LDA run on HgCd2Se3 (space group No. 156) (remark: doubtful) finished: C44 = 10.07 GPa, νH = 0.411, vL (polycrystal) = 3.477 km/s, speed of sound (shear waves, polycrystal) = 1.353 km/s, elastic Debye temperature θD = 151.9 K
MACE-MPA-0 (machine-learned potential) run on GaMnSe2Cl (space group No. 10) (remark: not the ground state; without LO-TO splitting) finished: top zone-centre optical mode = 226 cm-1
PBEsol run on MoP (space group P-6m2), -0.5% biaxial strain in the (0001) plane finished: a = 3.193 Å, c lattice constant = 3.182 Å, mass density = 7.501 g/cm3, ⟨dNN⟩ = 2.435 Å, min. Mo–1NN distance = 2.435 Å, distance from molybdenum to the furthest atom in its first coordination sphere = 2.435 Å [experiment: unstrained MoP (P-6m2): density 7.34 g/cm³; unstrained MoP (hP2, P-6m2): a = 3.23 Å]
PBE run on WZ InAs finished: Voigt–Reuss–Hill shear modulus = 24.44 GPa, polycrystalline Young's modulus (Hill) = 62.74 GPa, C11 = 83.49 GPa, C12 = 35.44 GPa, C13 = 25.00 GPa, C33 = 97.48 GPa [experiment: InAs (F-43m): shear modulus 30.5 GPa (isotropic average), Young's modulus 76 GPa (polycrystal)]
LDA run on BiSb3Te6, atomically thin sheet finished: IP = 5.22 eV
PBE+D3(BJ) run on NbVSe4 (space group No. 187), ε_biax = -0.8% in the (0001) plane finished: electronic density of states near the Fermi level (within about 0.2 eV) = 0.584 states/eV per atom, near-EF spin polarization = -16.53 %, largest on-site spin moment = 0.877 Bohr magnetons, energy relative to the unstrained structure = 1.769 meV/atom, average in-plane stress (σxx + σyy)/2 (tensile > 0) = -1.535 GPa
PET-OMat-S (machine-learned potential) run on SiO2 (space group P6422), +1.5% uniaxial strain along [1-100] finished: cell volume per atom = 14.1 Å³/atom [experiment: unstrained SiO2 (P6222): volume 13.23 Å³/atom (diffraction)]
PBEsol run on InAl3N4 (space group Cm) finished: a = 11.78 Å, lattice parameter b = 3.206 Å, c lattice constant = 5.574 Å, mass density = 4.493 g/cm3, ⟨dNN⟩ = 1.920 Å, angle β between the conventional lattice vectors a and c = 117.8 deg
PBEsol run on Ti3NbO8 (space group No. 12) finished: min. NN distance for Nb = 1.987 Å
HSE06 run on TiZrS3Se (space group No. 156) finished: calculated energy band gap = 0.68 eV
PBE run on Ni12Zr2P7 (space group No. 174) finished: a = 8.988 Å, c lattice constant = 3.588 Å [experiment: a = 8.994, c = 3.575 Å (diffraction)]
PET-OMat-S (machine-learned potential) run on Cr2MoNbN2 (space group No. 99) finished: Voigt–Reuss–Hill shear modulus = 138.1 GPa, polycrystalline Young's modulus (Hill) = 357.8 GPa, C11 = 468.8 GPa, C12 = 308.9 GPa, C13 = 143.7 GPa, C33 = 505.8 GPa
SCAN run on Zr2SrBaO6 (space group No. 160) finished: calculated energy band gap = 3.91 eV
PBE run on ZnMgSe2 (space group No. 156), uniaxial strain ε = +0.75% along [11-20] finished: hole conductivity effective mass (directional harmonic mean) = 0.345 m0, energy relative to the unstrained structure = 0.220 meV/atom, stress along the uniaxial loading direction (positive for tension) = 0.411 GPa
PBE+D3 run on β-tin Si, uniaxial strain ε = +4.5% along [110] finished: electronic density of states near the Fermi level (within about 0.2 eV) = 0.366 states/eV per atom, average vF = 12.88 10⁵ m/s, energy relative to the unstrained structure = 13.83 meV/atom, stress along the uniaxial loading direction (positive for tension) = 6.058 GPa
AM05 run on LaSiGeTaO8 (space group No. 119), ε_biax = +1.5% in the (100) plane (remark: doubtful) finished: hole conductivity effective mass (directional harmonic mean) = 0.866 m0